Calculated properties

Within r2SCAN, 6H-Ru2InBa3O9(10-10) is found to have an ionization potential of 4.13 eV.
Within r2SCAN, Sr2TbRuO6 in P21/c (remark: 4f moments left out) is found to have a net magnetization of 0.00 μ_B/atom.
Al3CoLu2(10-10) in P6_3/mmc, no. 194 was studied in r2SCAN, where its work function φ equals 3.40 eV.
CaCN2 in R-3m, no. 166 was studied in r2SCAN, where its lattice thermal conductivity along the a axis at room temperature from the Boltzmann transport equation with r2SCAN equals 15.57 W/(m K), its component of the lattice thermal conductivity tensor along b at room temperature (DFT-r2SCAN, BTE) equals 15.57 W/(m K), its lattice thermal conductivity along [001] at room temperature obtained by solving the BTE with r2SCAN force constants equals 16.11 W/(m K), its MFP below which phonons contribute 50% of κ_lat at room temperature (r²SCAN, BTE) equals 23.8 nm, its mean κ_lat at room temperature with no phonon–isotope scattering (r2SCAN phonon BTE) equals 15.96 W/(m K) and its four-phonon scattering rate of heat-carrying phonons normalized to their total rate at room temperature (Boltzmann equation, r2SCAN functional) equals 39.3 %.
Within r2SCAN, Al3PtAc in I4mm, no. 107 is found to have a mean atomic volume of 21.4 Å^3/atom.
CuAu-ordered GaCuS2 was studied in phonons at Γ and the response to a field (r²SCAN), where its total (electronic + ionic) dielectric constant passed to AMSET equals 9.9 and its ħω_po equals 38 meV.
Within r2SCAN, the (110) surface of AuCu3-type YTl3 in Pm-3m is found to have a γ_surf of 0.67 J/m^2.
Within r²SCAN+rVV10, Mg2HgS3 in Cmc21 is found to have a density of 4.07 g/cc, an E_hull (compound itself excluded from the hull) of 53 meV atom⁻¹ and a cohesive energy of 3.43 eV per atom.
Within PBEsol, Sc4C2As in Cmcm, no. 63 is found to have a mean atomic volume of 15.7 Å^3/atom.
Ag2Br3 in R-3c, no. 167 was studied in r²SCAN+rVV10, where its density equals 5.87 g/cc, its E_hull (compound itself excluded from the hull) equals 20 meV atom⁻¹, its cohesive energy equals 2.51 eV per atom and its density of states at the Fermi level equals 1.24 per eV per atom.
Lu2ZrO5 in C2/c (temperature: 300) was studied in r2SCAN, where its largest principal value of the lattice thermal conductivity tensor at room temperature calculated with the r²SCAN functional equals 6.01 W/(m K), its mean κ_lat at room temperature with no phonon–isotope scattering (r2SCAN phonon BTE) equals 5.68 W/(m K), its four-phonon scattering rate of heat-carrying phonons normalized to their total rate at room temperature (Boltzmann equation, r2SCAN functional) equals 4.7 %, its MFP below which phonons contribute 50% of κ_lat at room temperature (r²SCAN, BTE) equals 49.2 nm, its lattice thermal conductivity along the a axis at room temperature from the Boltzmann transport equation with r2SCAN equals 5.79 W/(m K) and its component of the lattice thermal conductivity tensor along b at room temperature (DFT-r2SCAN, BTE) equals 5.63 W/(m K).
Within HSE06, θ-Al2O3 in C2/m is found to have a lattice thermal conductivity κa at room temperature (Boltzmann transport, HSE06 hybrid functional) of 27.51 W/(m K), a lattice thermal conductivity κb at room temperature from HSE06 BTE calculations of 48.76 W/(m K), a c-axis lattice thermal conductivity at room temperature from the Boltzmann transport equation with HSE06 of 33.75 W/(m K), a Λ50 at room temperature (phonon BTE, HSE06) of 51.4 nm, an average lattice thermal conductivity without isotope scattering at room temperature from the Boltzmann transport equation using HSE06 of 36.97 W/(m K) and a Γ_4ph/Γ_total of heat-carrying modes (300 K, BTE, HSE06) of 3.4 %. When Al2O3 (corundum, R-3c) is measured, the thermal conductivity is 0.3 W/(cm K) (in the basal plane, 298 K). When Al2O3 (sapphire, R-3c) is measured, the thermal conductivity is 0.42 W/(cm K) (single crystal, along c).
CsCl-type SrS was studied in PBE0, where its ε∞ equals 5.02, its lowest optical phonon frequency at Γ equals 123 cm⁻¹ and its highest Γ-point phonon frequency including LO–TO splitting equals 273 cm⁻¹. As measured, SrS (rock-salt, Fm-3m) has an electronic permittivity of 4.4.
Pu2Si3 in Fmmm (wavelength: 555, thickness: 200) was studied in r2SCAN, where its yellowness (b*) equals 2, its chroma equals 2, its flat-surface solar absorptance equals 50 %, its light transmittance τv of a layer of thickness 200 nm under daylight illumination equals 0.00 %, its spectral bandwidth of optical hyperbolicity equals 0.00 eV and its variation of reflectance R with polarisation at 555 nm equals 5 points.
Within Boltzmann equation in PET-MAD, on a structure that the potential relaxed and DFT didn't, MgCd3Te4 in I-42m (temperature: 300) is found to have an average κL at room temperature (MLIP, BTE) of 4.54 W/(m K), a κL along the highest-κL direction (BTE, MLIP, 300 K) of 4.61 W/(m K), a lowest directional lattice thermal conductivity at room temperature from the Boltzmann transport equation with a machine-learning interatomic potential of 4.41 W/(m K), a lattice thermal conductivity anisotropy ratio κ_max/κ_min at room temperature (BTE, machine-learned potential) of 1.05, an average isotopically pure lattice thermal conductivity at room temperature (BTE, machine-learning potential) of 4.61 W/(m K) and a MLIP-BTE average phonon linewidth normalized by frequency at room temperature of 1.87 %.
orthorhombic MgSiO3 perovskite was studied in Boltzmann equation in r²SCAN, where its off-diagonal share of κ_lat at room temperature with the r2SCAN meta-GGA equals 5.29 %, its max-to-min anisotropy ratio of the phonon thermal conductivity at room temperature from r²SCAN BTE calculations equals 1.08, its lowest directional κL at room temperature (r2SCAN, phonon BTE) equals 15.04 W/(m K), its mode-averaged phonon linewidth normalized by frequency at room temperature with the r2SCAN meta-GGA equals 1.2 % and its average κL at room temperature (BTE, r2SCAN) equals 15.75 W/(m K). Measurements on MgSiO3 (Pnma) find a thermal conductivity of 5.1 W/(m K) (polycrystal, 295 K).
Within r²SCAN+rVV10, BiNaO3 in Pnma, no. 62 is found to have a formation enthalpy of -1.30 eV per atom.
alpha-CdP2 was studied in a photodiode's simulation (drift-diffusion, with HSE06's gap and carriers and r²SCAN+rVV10's spectrum), where its bandwidth-efficiency product equals 0.00 GHz.
GaCd2CuTe4 in I-42m, no. 121 was studied in r²SCAN+rVV10, where its net magnetization equals 0.00 μ_B/atom.
CaLaGe3 in Fmmm was studied in r2SCAN, where its ωp,mid/ωp,max (principal values) equals 0.87, its flat-surface solar absorptance equals 55 %, its light transmittance τv of a layer of thickness 200 nm under daylight illumination equals 0.00 %, its −ε1/ε2 at 555 nm equals 0.00, its reflectivity R(λ = 555 nm) equals 44 % and its variation of reflectance R with polarisation at 555 nm equals 13 points.
Within Boltzmann equation in r²SCAN, with Zn's mass set to 1, ZnPt3O6 in Cmmm (temperature: 300, mass of: Zn, mass: 1.0) is found to have a r2SCAN Boltzmann-transport lattice thermal conductivity κ_lat at room temperature, averaged over x, y and z, with the mass of one element artificially changed of 65.70 W/(m K), a phonon thermal conductivity κph in the highest-κ direction at room temperature, from the Boltzmann equation with r2SCAN and a modified mass for one element of 88.19 W/(m K), a r2SCAN BTE phonon thermal conductivity κph in the direction of poorest heat conduction at room temperature, with one element assigned a different mass of 47.03 W/(m K), a κ_lat anisotropy ratio (max/min) at room temperature from the r2SCAN phonon BTE with mass substitution on a single element of 1.88, a mean phonon thermal conductivity of the isotopically pure crystal at room temperature from the Boltzmann transport equation in r2SCAN, with the mass of one element altered of 66.71 W/(m K) and a mean phonon Γ/ω at room temperature (r2SCAN BTE, atomic mass of one species altered) of 0.60 %.
Within r²SCAN+U, orthorhombic FeHoO3 is found to have an incompressibility of 199 GPa.
SnCdRb2O4 in I-4, no. 82 was studied in HSE06, where its hole Fermi surface complexity factor (HSE06) equals 0.9, its mh* in the lightest direction (HSE06) equals 1.72 m₀, its HSE06 hole effective mass along the heaviest direction equals 3.29 m₀, its minimum same-k energy spacing between the topmost valence band and the next near the valence band maximum in HSE06 equals 0.32 eV, its assured p-type complexity factor at the HSE06 level equals 0.9 and its assured m*_DOS,h (HSE06) equals 2.40 m₀.
Within HSE06, CsLuCdTe3 in Cmcm is found to have a formation enthalpy of -1.23 eV per atom.